Simulation summary

Crystal, Symmetry, Case, Method, Remark, Mean atomic volume [Å³/atom], experiment
RuNi, "P3m1, No. 156", -, DFT-PBE, -, 12.6, -
BaSrTi₂O₆, "Cm, No. 8", -1.6% biaxial strain in the (010) plane, rigid-ion Morse (force field), doubtful, 12.2, -
diamond cubic Sn, -, -, DFT-PBE, -, 36.5, volume 34.19 Å³/atom (diffraction)
PdNiGe2, P21/m, +1.5% biaxial strain in the (010) plane, CHGNet 0.3.0 (machine-learned potential), -, 15.3, -
Cd2Bi, P6/mmm, -, DFT-PBE, -, 27.0, -
Ba2ZrSnO6, P4/mmm, -, DFT-PBEsol, -, 14.3, -
PtNi3SiGe3, Pm, -0.8% biaxial strain in the (001) plane, PET-OMat-S (machine-learned potential), -, 14.0, -
epsilon-FeSi, -, -, DFT-PBE, -, 11.0, -